Calculated properties

## BaAu₃Ga₄ [P4/mmm]
PET-OMat-S (machine-learned potential) results
shear modulus (Hill average): 17.86 GPa
Young's modulus (Hill average): 48.81 GPa
elastic constant C11: 100.2 GPa
elastic constant C12: 37.34 GPa
elastic constant C13: 48.38 GPa
elastic constant C33: 80.19 GPa

## SbFeO₃ [R3c]
PET-OMat-S (machine-learned potential) results
remark: not the ground state
shear modulus (Hill average): 21.34 GPa
Young's modulus (Hill average): 56.63 GPa
elastic constant C11: 153.9 GPa
elastic constant C12: 65.68 GPa
elastic constant C13: 1.44 GPa
elastic constant C33: 88.65 GPa

## WSiC2 [P-4m2]
PET-MAD-S 1.6 (machine-learned potential) results
shear modulus (Hill average): 74.62 GPa
Young's modulus (Hill average): 201.4 GPa
elastic constant C11: 361.1 GPa
elastic constant C12: 126.0 GPa
elastic constant C13: 171.5 GPa
elastic constant C33: 352.6 GPa

## HfZrBr8 [P2]
PET-MAD-S 1.6+D3(BJ) (machine-learned potential) results
shear modulus (Hill average): 7.86 GPa
Young's modulus (Hill average): 19.49 GPa
Poisson's ratio (Hill average): 0.240

## SnSi₂O₆ [C2]
WC results
shear modulus (Hill average): 20.62 GPa
Young's modulus (Hill average): 52.66 GPa
transverse speed of sound in a polycrystal: 2.347 km/s
elastic Debye temperature: 328.0 K

## AuNiAl₄ [Cccm]
PET-OMat-S (machine-learned potential) results
shear modulus (Hill average): 24.74 GPa
Young's modulus (Hill average): 68.98 GPa

## Cs2AuBiI6 [P4/mmm]
MACE-MPA-0 (machine-learned potential) results
shear modulus (Hill average): 7.04 GPa
Young's modulus (Hill average): 18.26 GPa
elastic constant C11: 43.51 GPa
elastic constant C12: 10.63 GPa
elastic constant C13: 8.93 GPa
elastic constant C33: 13.28 GPa

## Ge3N4 [I-43d]
PET-OMat-S+D3(BJ) (machine-learned potential) results
shear modulus (Hill average): 96.62 GPa
Young's modulus (Hill average): 247.2 GPa
elastic constant C11: 259.7 GPa
elastic constant C12: 150.0 GPa
elastic constant C44: 141.2 GPa
observed: Ge3N4 (Fd-3m): shear modulus 188 GPa (laser ultrasonics)

## Fe₂CoMnNi₄ [Pmmm]
SevenNet-0 (machine-learned potential) results
shear modulus (Hill average): 51.78 GPa
Young's modulus (Hill average): 137.8 GPa
Poisson's ratio (Hill average): 0.330
longitudinal speed of sound in a polycrystal: 4.918 km/s
transverse speed of sound in a polycrystal: 2.475 km/s
elastic Debye temperature: 368.2 K

## zinc-blende ScN [F-43m]
r2SCAN results
shear modulus (Hill average): 46.78 GPa
Young's modulus (Hill average): 127.0 GPa
elastic constant C11: 179.5 GPa
elastic constant C12: 131.8 GPa
elastic constant C44: 73.34 GPa

## cubic rubidium calcium chloride
MACE-MPA-0 (machine-learned potential) results
shear modulus (Hill average): 12.12 GPa
Young's modulus (Hill average): 31.07 GPa
elastic constant C11: 51.47 GPa
elastic constant C12: 9.86 GPa
elastic constant C44: 8.31 GPa
Poisson's ratio (Hill average): 0.282

## In₄P₃As [Cm]
GFN1-xTB (tight binding) results
shear modulus (Hill average): 22.11 GPa
Young's modulus (Hill average): 59.43 GPa